Computed values

According to hybrid DFT (HSE06), cadmium germanium diphosphide chalcopyrite has an atomic volume of 22 A^3/atom. As measured, it has a volume of 22.15 Å³/atom (diffraction).

According to DFT (r2SCAN), CdAuSb (No. 216) has an atomic volume of 24 A^3/atom.